compound & space group & system & theory & remark & result & measured \\
\hline
TlSe-type InTlTe$_2$ & I4/mcm & - & LDA & - & volume 30 Å³/atom & volume = 32.28 Å³/atom (diffraction) \\
PbGa2H2 & P-3m1 & - & r2SCAN & - & volume 16 Å³/atom & - \\
NbW$_7$ & P-4m2 & - & PW91 & doubtful & density of states within about 0.2 eV of the Fermi level 0.449 states/eV per atom & - \\
Sc5InN6 & P2/m & - & r2SCAN & - & formation energy -1.8 eV/atom & - \\
B2 CuPd & Pm-3m & at 3 gigapascals & PBEsol & - & volume 13 Å³/atom & CuPd (Pm-3m) at ambient pressure: volume = 13.34 Å³/atom (diffraction) \\
Pb$_2$Mo & P6$_2$22 & - & PBE & - & lowest optical phonon at the zone centre (negative if imaginary) 43.79 cm⁻¹ & - \\
InSc$_2$N$_3$ & I4/mmm & - & HSEsol & - & calculated band gap 1.5 eV & - \\
Hf3NbTi2C6 & C2/m & +1% biaxial strain in the (001) plane & PBE & - & longest distance from Ti to its first shell of neighbours 2.254 Å; strain normal to the (001) plane -0.531 % & - \\